First-principles data

- β-Ti3Au (space group Pm-3n, #223): optB88-vdW DOS near EF (about ±0.4 eV) 1.153 states/eV per atom
- Ba2SrSi3O9 (space group R-3m, #166): DFT (PBEsol) electron band mass 0.42 m_0
- CdSbO2Cl (space group P21/m, #11): rev-vdW-DF2 electron band mass 0.76 m_0
- Li2YO6I (space group R-3, #148), Te_I, 1/4 substitution: DD-PBE0 M_tot per cell 1 Bohr magnetons, maximum local spin moment 0.163 Bohr magnetons
- Sc3Hf2ZrRu3Ir3 (space group Imm2, #44): hybrid DFT (HSE06) DOS near EF (about ±0.4 eV) 0.174 states/eV per atom, energy relative to the composition-weighted average of ScZrRuIr and ScHfRuIr in their F-43m forms 0.545 meV per atom
- Mn3Al8CdSi (space group Cm, #8), distant pair: DFT (PBEsol) (remark: doubtful: the cells may be in different spin or electronic states, so their differences needn't come from the stated change) defect–defect interaction energy (negative if attractive) 0.276 eV
- antiperovskite tetracobalt nitride: TM DOS near EF (about ±0.4 eV) 1.021 states/eV per atom, DOS spin polarization near EF -73.32 %, maximum local spin moment 1.991 Bohr magnetons; vs observed: Co4N (Pm-3m): ordered moment = 1.43 μB (film, for Co, 300 K, XMCD)
- Ti3Sn (space group I4/mmm, #139): hybrid DFT (HSE06) DOS near EF (about ±0.4 eV) 0.764 states/eV per atom
- La2AgSi (space group P21/m), neutral Ag vacancy, 32-atom cell, from the pure elements: DFT (PBEsol) E_form 0.94 eV
- YAP (yttrium orthoaluminate), Ta_Y, 1/8 substitution: optB88-vdW M_tot per cell 2 Bohr magnetons, maximum local spin moment 1.439 Bohr magnetons
- CsCl-type ScZn, V_Zn⁰, 32-atom host supercell: DFT (LDA) DOS near EF (about ±0.4 eV) 0.981 states/eV per atom
- V6IrAu (space group Pm-3, #200): hybrid DFT (HSE06) compression modulus 235 GPa